Computed values

| compound | space group | system | measured | functional | remark | result |
|---|---|---|---|---|---|---|
| CsRbSnCl6 | F-43m | - | - | SevenNet-l3i5 (machine-learned potential) | - | V/N 32.9 Å3/atom |
| orthorhombic MoAg | Cmmm | - | - | PBE | - | V/N 16.4 Å3/atom |
| trigonal Hf4Mo2CN5 | P-3m1 | - | - | PBE | doubtful: it includes the strain energy of another functional's geometry | E_f -0.93 eV per atom |
| tetragonal Ru8CuAl7 | I4/mmm | +1.5% biaxial strain in the (001) plane | - | PBEsol | - | electronic density of states near the Fermi level (within about 0.4 eV) 0.849 states/eV per atom; energy difference ΔE with respect to the unstrained lattice 5.870 meV atom⁻¹; mean in-plane normal stress in the tension-positive convention 4.726 GPa |
| rhombohedral HfV | R-3m | - | - | MACE-MPA-0 (machine-learned potential) | - | single-crystal elastic constant C11 116.8 GPa; single-crystal elastic constant C12 94.07 GPa; single-crystal elastic constant C13 74.78 GPa; single-crystal elastic constant C33 151.8 GPa; single-crystal elastic constant C44 -6.94 GPa |
| monoclinic Sc2Cr17C2 | C2/m | - | - | PBE | - | net magnetic moment μ 0.00 μ_B/atom |
| orthorhombic magnesium silicon nitride | - | - | MgSiN2 (Pna21): smallest direct gap 6.35 eV (film, optical transmittance) | HSE06+D4 | - | computed minimum direct band gap 5.944 eV |
| monoclinic AgCu5I6 | Pm | +1.5% uniaxial strain along [010] | - | HSE06+D3(BJ) | - | computed minimum direct band gap 2.483 eV |